DFT results

compound	space group	system	theory	remark	result	expt.
PdSe<sub>6</sub>I<sub>2</sub>	-	free-standing 2D crystal	HSE06+D3(BJ)	-	calculated maximum gap around the Fermi energy 1.970 eV; calculated occupied-unoccupied gap 1.970 eV	-
Mg<sub>2</sub>CuGaSe<sub>4</sub>	I-42m	S<sub>Se</sub>, 1 in every 20 substituted	hybrid DFT (HSE06)	-	calculated maximum gap around the Fermi energy 2.255 eV; calculated occupied-unoccupied gap 2.255 eV	-
Rb2KRhF6	Fm-3m	Tl substituting for K, 1 in 4	DFT-PBEsol	-	calculated maximum gap around the Fermi energy 2.037 eV; calculated occupied-unoccupied gap 2.037 eV	-
silver aluminum sulfide (AgAlS<sub>2</sub>)	P3m1	-	HSE12	-	calculated maximum gap around the Fermi energy 3.208 eV; calculated occupied-unoccupied gap 3.208 eV	AgAlS2 (chalcopyrite, I-42d): band gap 3.13 eV
Sn3GeSe4	Pm	In substituting for Ge, 1 in 4	vdW-DF-cx	-	calculated maximum gap around the Fermi energy 0.483 eV; calculated occupied-unoccupied gap 0.000 eV	-
CsMgH<sub>3</sub>	R-3m	Ca<sub>Mg</sub> (site 1 of 2), 16.7% Ca-doped	WC	-	calculated maximum gap around the Fermi energy 2.274 eV; calculated occupied-unoccupied gap 2.274 eV	-
LN-type zinc metatitanate	-	Pb<sub>Zn</sub>, 1 in every 8 substituted	hybrid DFT (HSE06)	-	calculated maximum gap around the Fermi energy 3.210 eV; calculated occupied-unoccupied gap 3.210 eV	undoped ZnTiO3 (R-3): band gap 3.1 eV
CaGa<sub>4</sub>O<sub>7</sub>	C2/c	Ge<sub>O</sub> (site 1 of 4), 1 in every 14 substituted	LC-ωPBE	doubtful	calculated maximum gap around the Fermi energy 7.083 eV	-
Ca4LaB3O10	Cm	S substituting for O (site 2 of 6), 1 in 20	hybrid DFT (HSE06)	-	calculated maximum gap around the Fermi energy 5.724 eV; calculated occupied-unoccupied gap 5.724 eV	-
SrCaZnAs<sub>2</sub>	Cmc2<sub>1</sub>	Sb<sub>As</sub> (6-fold site), 1 in every 12 substituted	DFT (r2SCAN)	-	calculated maximum gap around the Fermi energy 1.043 eV; calculated occupied-unoccupied gap 1.043 eV	-
BaGa<sub>2</sub>Se<sub>2</sub>Te<sub>2</sub>	Cccm	neutral V<sub>Ba</sub>, supercell of 42 atoms	GAM	-	calculated maximum gap around the Fermi energy 1.232 eV; calculated occupied-unoccupied gap 0.000 eV	-
cristobalite-type germanium dioxide	P4<sub>1</sub>2<sub>1</sub>2	-	GW (G0W0 from r²SCAN)	-	calculated maximum gap around the Fermi energy 6.558 eV; calculated occupied-unoccupied gap 6.558 eV	GeO2 (rutile, P42/mnm): band gap 4.68 eV
BaTiAs<sub>2</sub>O<sub>8</sub>	P-3	Cl<sub>O</sub> (4-fold site), 1 in every 24 substituted	hybrid DFT (HSE06)	-	calculated maximum gap around the Fermi energy 2.130 eV; calculated occupied-unoccupied gap 1.482 eV; net μ<sub>spin</sub> per cell 1 μB; highest spin magnetic moment among all atomic sites 0.251 μB	-
tristrontium silicate (Sr<sub>3</sub>SiO<sub>5</sub>)	I4/mcm	La<sub>Sr</sub> (10-fold site), 1 in every 12 substituted	CAM-B3LYP	doubtful: the moment doesn't fit the electron count, so bands are partly filled on this k-mesh	calculated maximum gap around the Fermi energy 7.113 eV; calculated occupied-unoccupied gap 0.000 eV; net μ<sub>spin</sub> per cell 0.500 μB; highest spin magnetic moment among all atomic sites 0.142 μB	-
strontium hafnate (SrHfO<sub>3</sub>)	Cmcm	Mg<sub>Sr</sub> (4-fold site), 1 in every 8 substituted	SOGGA11	-	calculated maximum gap around the Fermi energy 4.310 eV; calculated occupied-unoccupied gap 4.310 eV	undoped SrHfO3 (cubic perovskite, Pm-3m): band gap 6.1 eV
KHO	P2<sub>1</sub>/c	Na<sub>K</sub>, 1 in every 24 substituted	hybrid DFT (HSE06)	doubtful: the cells may differ in a second way, such as a distortion that only some of them made, so their differences needn't come from the stated change	calculated maximum gap around the Fermi energy 5.388 eV; calculated occupied-unoccupied gap 5.388 eV	-
Ag<sub>2</sub>ZnSiS<sub>4</sub>	Pc	-	rev-vdW-DF2	-	calculated maximum gap around the Fermi energy 1.635 eV; calculated occupied-unoccupied gap 1.635 eV	band gap 3.28 eV (monoclinic, direct)
Mg2PbSnS4	P2/m	-	PBE0	-	calculated maximum gap around the Fermi energy 1.735 eV; calculated occupied-unoccupied gap 1.735 eV	-
HfSn2S3Se3	P3m1	Te substituting for S (site 2 of 3), 1 in 12	rev-vdW-DF2	-	calculated maximum gap around the Fermi energy 0.468 eV; calculated occupied-unoccupied gap 0.468 eV	-
Zn<sub>2</sub>STe	Cm	neutral V<sub>S</sub> (site 1 of 3), supercell of 36 atoms	B3LYP	-	calculated maximum gap around the Fermi energy 1.373 eV; calculated occupied-unoccupied gap 1.373 eV	undoped ZnS0.5Te0.5 (alloy): band gap 2.36 eV
Nb2Rh2InSb	I-42d	neutral Nb vacancy, 24-atom cell	DFT (r2SCAN)	-	calculated maximum gap around the Fermi energy 0.255 eV; calculated occupied-unoccupied gap 0.000 eV	-
BaLaF<sub>5</sub>	C2/c	neutral V<sub>F</sub> (3-fold site), supercell of 28 atoms	DFT-PBEsol	-	calculated maximum gap around the Fermi energy 5.506 eV; calculated occupied-unoccupied gap 0.696 eV	-
MgPd<sub>3</sub>O<sub>6</sub>	Cmmm	Na<sub>Mg</sub>, 1 in every 4 substituted	MVS	doubtful: a missing or small moment may come from starting with too little spin, or none	calculated maximum gap around the Fermi energy 0.510 eV	-
triclinic double perovskite strontium magnesium molybdate	-	-	WC	-	calculated maximum gap around the Fermi energy 2.229 eV; calculated occupied-unoccupied gap 2.229 eV	optical gap 2.7 eV (at room temperature, from the onset of optical absorption)